DFT results

* trigonal PdNiSn₂ [P3̄m1, No. 164]: PBEsol elastic Debye temperature 276.2 K
* rhombohedral yttrium oxyfluoride [R3̄m, No. 166], at p = 5 GPa: PBE volume 13.0 Å³/atom; vs measured: YOF (R-3m) at ambient pressure: volume = 13.10 Å³/atom (diffraction)